Formula & Space group & System & Method & Remark & Result & observed \\
\hline
rock-salt SrS & - & - & r²SCAN+rVV10 & - & a-axis length 6.017 Å & a = 6.02 Å \\
MnGeP₂ chalcopyrite & - & - & r²SCAN & - & spin moment per Mn atom 3.91 Bohr magnetons & - \\
chalcopyrite CdGeAs2 & I-42d & - & B3LYP & - & a-axis length 6.076 Å; length of lattice vector c 11.541 Å & a = 5.943 Å \\
cubic EuTiO₃ & - & - & r²SCAN+D4 & - & ΔEf -3.51 eV/atom & - \\
trirutile NiTa₂O₆ & - & on the r2SCAN+U structure & TASK & - & calculated VBM–CBM gap 2.63 eV & - \\
La1 Ni1 O2 & P4/mmm, tetragonal & - & rVV10 & in its own antiferromagnetic order & magnetization M 0.00 μB/atom & - \\
Ag2 Nb1 P2 S8 & Pnma, orthorhombic & - & r²SCAN & - & mean atomic volume 21.6 Å3/atom & volume 20.92 Å³/atom (diffraction) \\
ErPt₂ Laves phase & - & - & GGA-PBEsol & - & mean atomic volume 18.0 Å3/atom & volume 18.11 Å³/atom (diffraction) \\
α-WSi₂ & - & - & HSE & - & mean atomic volume 13.4 Å3/atom & volume 13.48 Å³/atom (diffraction) \\
YAlO₃ perovskite & - & - & PBE+D3 & - & a-axis length 5.342 Å; b-axis lattice constant 7.391 Å; length of lattice vector c 5.181 Å & a = 5.32 Å (powder XRD, on the paper's own axes) \\
rhombohedral perovskite LaAlO₃ & - & - & PBEsol, Reuss's bound at 300 K, on the crystal relaxed again in that & - & bulk modulus K 187 GPa & bulk modulus 190 GPa \\
AgTaO3 & R3c & - & r²SCAN & - & a-axis length 5.522 Å; length of lattice vector c 13.766 Å & a = 5.528, c = 13.716 Å (diffraction) \\